Formula & Symmetry & System & lab value & Functional & Remark & Volume [Å3/atom] \\
\hline
Ca2TeSe & P4/nmm & 4 + 4 superlattice & - & PBEsol & - & 28 \\
Mo1 N1 & P6₃/mmc & - & Mo1 N1 (P63mc): volume 10.01 Å³/atom (diffraction) & LDA & - & 10 \\
Br1 Cs1 Ge1 I2 & Pmmm & - & - & PET-OMat-S (machine-learned potential) & - & 41 \\
Co1 Fe2 Ni1 & P4/mmm & - & - & MACE-MPA-0 (machine-learned potential) & - & 12 \\
NbPbSi2C2Sn2 & Pm & 1 + 1 superlattice & - & SCAN & - & 19 \\
C1 Hf2 & P4₂/mnm & - & - & PBE & - & 16 \\
tetragonal BaNi₂As₂ & I4/mmm & - & - & MACE-MPA-0 (machine-learned potential) & - & 20 \\
Ge2 Ni1 Pt1 & Pmn2₁ & - & - & PBE & - & 15 \\
H2 K1 Na1 O2 & Pm & - & - & PBEsol+D3(BJ) & - & 12 \\
As1 Ga4 P1 Sb2 & Cm & - & - & PET-OMat-S (machine-learned potential) & - & 26 \\
Ge4 La1 Pd4 Sr1 & P4/mmm & 1/1 superlattice & - & PBE & - & 20 \\
AlGaP2 & P-4m2 & 3 + 3 superlattice & - & PBE & - & 21 \\
Co1 Pt1 Si2 & Pmc2₁ & - & - & MACE-MPA-0 (machine-learned potential) & - & 13 \\
C2 Ni1 Y1 & Amm2 & - & - & PET-OMat-S (machine-learned potential) & - & 12 \\
Br1 Cl1 La2 Te2 & P2₁/c & 2/2 superlattice & - & PBE & - & 30 \\
Hf1 N6 Nb2 Ti2 Zr1 & P3m1 & 1/1 superlattice & - & PET-OMAD-S (machine-learned potential) & - & 10 \\
Ba2 O6 Ru1 Ti1 & P4/mmm & - & - & PBE & - & 13 \\
Ir1 Pd1 & Pmmn & 2/2 superlattice & - & PBEsol & - & 14 \\
ordered Si₀.₅Ge₀.₅ & Pmma & 2/2 superlattice & - & LDA & - & 21 \\
As2 Ga3 In3 P2 Sb2 & Pmm2 & 1/1 superlattice & - & r2SCAN & - & 27 \\
C2 Nb2 S1 Ta2 Te1 & Pmn2₁ & 2/2 superlattice & - & PET-OMAD-S (machine-learned potential) & - & 15 \\
CuPt-ordered In₀.₅Ga₀.₅Sb & - & - & - & PBE & - & 33 \\
ordered InP₀.₅As₀.₅ & P4̄m2 & - & - & PBEsol & - & 27 \\
Al2 As2 Ga1 In1 P2 & R3m & 1/1 superlattice & - & PBE & - & 24 \\
paraelectric LiNbO3 & R-3c & - & volume 10.29 Å³/atom (diffraction) & SevenNet-0 (machine-learned potential) & - & 11 \\
Cd3 S2 Se1 Te1 Zn1 & Pm & 2/2 superlattice & - & PBE & - & 28 \\
Bi1 Na1 Se2 & P3m1 & - & - & PET-MAD-S 1.6+D3(BJ) (machine-learned potential) & - & 33 \\
Al1 In1 N1 Sb1 & P3m1 & - & - & MACE-MPA-0 (machine-learned potential) & - & 22 \\
Ba2 Br1 F2 I1 & P2₁/m & 2/2 superlattice & - & PET-MAD-S 1.6 (machine-learned potential) & - & 27 \\
Al1 Ga1 P1 Sb1 & Pm & 2/2 superlattice & - & PBE & - & 25 \\
Ge1 Hf1 O8 Si1 Sn1 & Cmmm & 2/2 superlattice & - & MACE-MPA-0 (machine-learned potential) & - & 11 \\
Ni2InSb & Pmn21 & - & - & LDA & doubtful: it relaxed to a cell whose proportions differ from the given one's by over 8% & 16 \\